Computed values

an independent-particle absorption spectrum (r2SCAN, shifted to HSE06's gap) run on anticotunnite Na₂S finished: photovoltaic efficiency limit for an absorber thickness of 50 nm = 1.0 %, calculated optical absorption edge minus bandgap = 0.08 eV
Boltzmann equation in r2SCAN+rVV10 run on BiSc(BO₃)₂ (R3̄) finished: wave-like tunneling fraction of the lattice thermal conductivity at 300 K from the Boltzmann transport equation with r2SCAN = 9.55 %, κph anisotropy ratio (max/min, 300 K, r2SCAN-BTE) = 1.30, worst-direction phonon thermal conductivity kph at 300 K (Boltzmann transport, r2SCAN) = 4.06 W/(m K), mean fractional phonon linewidth at T = 300 K from r²SCAN Boltzmann transport calculations = 2.51 %, average lattice thermal conductivity at 300 K from the Boltzmann transport equation with r2SCAN = 4.86 W/(m K)
phonons alone in r2SCAN, at 300 K run on ScTi₃N₄ (Pm3̄m) finished: electron MFP at 300 K (r²SCAN, incl. SOC correction if any) = 4.2 nm, ρph(300 K) = 18.78 μΩ-cm
phonons alone in r2SCAN, at 300 K run on ScTi2N2 (Immm) finished: electronic mean free path ℓ at T = 300 K calculated with r²SCAN = 5.6 nm
DFT-r2SCAN run on PbTi₂O₅ (Pmmn) finished: highest principal lattice thermal conductivity (LTC) at 300 K from an r2SCAN phonon BTE calculation = 4.02 W/(m K)
DFT-r2SCAN run on Rb3GdBr6 (C2) finished: D_calc = 3.23 g/cm^3, decomposition energy (negative if stable) = 36 meV atom⁻¹, cohesive energy of the solid = 3.48 eV atom⁻¹
G0W0 with spin-orbit coupling run on CaCdO2 (Pmma) finished: calculated bandgap = 2.53 eV [experiment: Cd0.5Ca0.5O (alloy, Fm-3m): optical gap 2.83 eV]
DFT-HSE06 run on Na₂MgGeTe₄ (I4̄) finished: calculated Eg^dir = 1.94 eV
Meep, on r2SCAN run on eta-Mo₃Fe₃N finished: photomask dense-line image contrast = 92.6 %, two-pitch best-focus delta of the mask = 10.9 nm
DFT-PBEsol run on Li₂ZrWO₆ (R3) finished: formation energy per atom = -2.62 eV atom⁻¹
r2SCAN+rVV10 run on zinc-blende InAs (F4̄3m) finished: bulk modulus K = 60 GPa [experiment: bulk modulus 60 GPa (zincblende)]
r2SCAN's bands fitted to HSE06's (with spin-orbit coupling) run on rock-salt BaPo finished: input bandgap (HSE06+SOC) = 1.26 eV